Simulation summary

* calcium difluoride (CaF2) [P42/mnm], biaxial ε∥ = +1.2%, (001) plane: r²SCAN calculated smallest valence-to-conduction band gap at the same k-point 7.531 eV; vs lab value: unstrained CaF2 (Fm-3m): smallest direct gap = 12.1 eV (far-UV reflectance)
* RuCoNiSi6 [Imm2]: r²SCAN density of electronic states g(E) within roughly 0.2 eV on either side of the Fermi level 0.313 states/eV per atom
* NiCu [P-6m2]: PBE ⟨vF⟩ 3.228 10⁵ m/s
* diberyllium carbide (Be2C) [Fm-3m], under biaxial strain of +2.4% in the (110) plane, other dimensions fixed: HSE06@PBE calculated smallest valence-to-conduction band gap at the same k-point 4.623 eV
* SbNbSe4, 2D slab: PBE+rVV10L calculated band-gap energy 0.00 eV
* ordered NbAs0.5P0.5 [Cc], biaxial ε∥ = -0.8%, (001) plane: MACE-MPA-0 (machine-learned potential) strain energy per atom 2.533 meV atom⁻¹, average in-plane normal stress (+ tensile, − compressive) -3.137 GPa
* Li2IrZn [F-43m]: PET-OMAD-S (machine-learned potential) formation energy -0.15 eV per atom
* ordered MgSe0.8Te0.2 [I-4m2]: LDA direction-averaged hole mass mh (harmonic mean) 0.694 m0, isotropic shear modulus μ (Hill approximation) 16.11 GPa, isotropic Young's modulus in the Voigt–Reuss–Hill (VRH) scheme 43.68 GPa, C11 78.25 GPa, C12 30.86 GPa
* AgCuCl2 [P3m1], on the lattice of AgCuBr2: LDA isotropic shear modulus μ (Hill approximation) 9.16 GPa, isotropic Young's modulus in the Voigt–Reuss–Hill (VRH) scheme 24.35 GPa, C11 31.37 GPa, C12 16.14 GPa, C13 17.77 GPa
* HfTiO4 [C2/m]: PBEsol calculated band-gap energy 2.75 eV; vs lab value: HfTiO4 (orthorhombic, Pbcn): optical gap = 3.42 eV (nanostructure, nanocrystalline sputtered film, allowed indirect transition, optical transmission)
* α′-CoFe: MACE-MPA-0 (machine-learned potential) bulk modulus K 212 GPa; vs lab value: bulk modulus = 188 GPa (300 K)
* CdCuSb [F-43m]: PBE density of electronic states g(E) within roughly 0.2 eV on either side of the Fermi level 0.329 states/eV per atom, ⟨vF⟩ 8.485 10⁵ m/s
* KSn2Br5 [I4/mcm]: PET-OMat-S (machine-learned potential) volume 33.9 Å3/atom
* HfZrTi2O8 [Cm], -3% uniaxial strain along [010], other dimensions held: r²SCAN strain energy per atom 10.90 meV atom⁻¹, σ_uniaxial (tensile > 0) -8.783 GPa
* cubic perovskite BZO: GW (G0W0@PBEsol) calculated band-gap energy 4.69 eV; vs lab value: band gap = 5.0 eV (perovskite, powder, optical spectroscopy)
* Al3PAs2 [Imm2]: PBEsol+D3(BJ) formation energy -0.42 eV per atom
* AuCu2SbO4 [P2/m]: RPBE formation energy -0.32 eV per atom
* ordered Sn0.75Si0.25 [P3m1], biaxial ε∥ = -1%, (0001) plane: HSE03 (remark: doubtful: the step to a band edge, which was taken from another method's bands, may not hold here) calculated smallest valence-to-conduction band gap at the same k-point 0.297 eV
* Ba2SbF [P4/mmm]: RPBE conduction-band effective mass 0.13 m0
* Pt4GeSi3 [Pm], -1.5% uniaxial strain along [010]: MACE-MPA-0 (machine-learned potential) strain energy per atom 1.426 meV atom⁻¹, σ_uniaxial (tensile > 0) -1.955 GPa
* RbTlBi2O4 [C2], +2% strain along the [100] axis, no transverse cell relaxation: HSE06@PBE calculated smallest valence-to-conduction band gap at the same k-point 3.247 eV
* Cs2RbMnF5 [P4/mbm]: r²SCAN max. atomic spin moment ms 4.520 μB
* MnNi2Si [P4/mmm]: PET-OMat-S (machine-learned potential) total-energy difference E − E(ordered Fm-3m) 88.08 meV atom⁻¹
* PtNi3Al4 [Pm]: PBEsol density of electronic states g(E) within roughly 0.2 eV on either side of the Fermi level 0.350 states/eV per atom